First-principles data

r2SCAN+rVV10 run on BiZn₂Au in Cm finished: energy of formation = -0.13 eV per atom
r2SCAN+U run on VFeF₅ in P4₂/mnm finished: density = 3.74 g/cm³, energy above competing phases = 38 meV/atom
r²SCAN run on Nb₅CrO₄ (001) in P4/mmm, spin-unpolarized finished: surface energy = 1.13 J/m²
r²SCAN run on Zn₂AgF₆ in P4₂/mnm finished: volume = 12.5 Å³ per atom
PBEsol run on cobalt pernitride in Pa-3 finished: shear modulus = 143 GPa, Young's modulus = 366 GPa
r²SCAN run on Rh₆CoFe₇ in P4/mmm finished: bulk modulus = 211 GPa
r²SCAN run on Sc3Zr3Si2P4S24Cl in P1 finished: volume = 24.7 Å³ per atom
r2SCAN+rVV10 run on IrInCoS₄ in C2/m finished: energy of formation = -0.59 eV per atom
r2SCAN+rVV10 run on SnHgK₂ in P6₃/mmc finished: net moment = 0.00 μB per atom
r2SCAN+DMFT at 600 K with a fixed double counting run on Mo₈Ni₃N₁₂ in P312 finished: magnetic ions' share of the states at the poorer edge of the gap by DMFT, taken as 0 if there is no gap or a wide band sets it = 0.00 %
HSE06 run on CaNa₄TeI₄ in I4/mmm finished: theoretical least direct gap = 3.34 eV, theoretical band gap with spin-orbit coupling = 3.06 eV
r2SCAN+rVV10 run on ZnCoTiSb₂ in Aem2 finished: density = 6.93 g/cm³, energy above competing phases = 57 meV/atom, cohesive energy = 3.80 eV/atom, states at Fermi level = 0.17 per eV per atom
r²SCAN run on La2NiN3 in Immm finished: energy of formation = -1.02 eV per atom
r²SCAN run on IrMnSi (201) in Pnma finished: surface energy = 1.99 J/m²
r²SCAN run on CsSc₃In₃NO₂F₂₀ in P-1 finished: net moment = 0.00 μB per atom
r2SCAN+DMFT at 600 K with a fixed double counting, paramagnetic run on AlMn₉Nb₃Sc₂ in Imma, double counting: fixed, bands: r2scan, kelvin: 600 finished: paramagnet's gap by DMFT = 0.0 eV, mass enhancement by DMFT = 1.43, paramagnet's largest lasting local moment along one axis by DMFT = 0.47 μB, largest instantaneous local moment along one axis by DMFT = 2.02 μB
r2SCAN+rVV10 run on GeSi₂N₄ in P2₁/m finished: volume = 11.0 Å³ per atom
PBEsol run on Ni₁₇Fe₁₅ (0001) in R-3m finished: surface energy = 2.30 J/m²
r²SCAN run on PdFe₄Mn₃ (112) in P4mm finished: surface energy = 1.95 J/m²
r²SCAN run on boron sulfide in I2₁3 finished: volume = 22.4 Å³ per atom [experimental value: B2S3 (P21/c): volume 20.04 Å³/atom (diffraction)]
r2SCAN+rVV10 run on NbAlInTe₅ in P1 (remark: the magnetic order is undecided) finished: net moment = 0.12 μB per atom
r²SCAN run on full-Heusler Fe2NbAl in Fm-3m finished: density = 7.58 g/cm³, energy above competing phases = 18 meV/atom, cohesive energy = 5.06 eV/atom
r2SCAN+U run on Ti₃GaO₆ in P1 finished: theoretical band gap = 0.42 eV
AFQMC on cohesion (against r2SCAN+rVV10) run on chalcopyrite copper aluminum disulfide in I-42d finished: correction by AFQMC to the cohesive energy = -0.14 eV per atom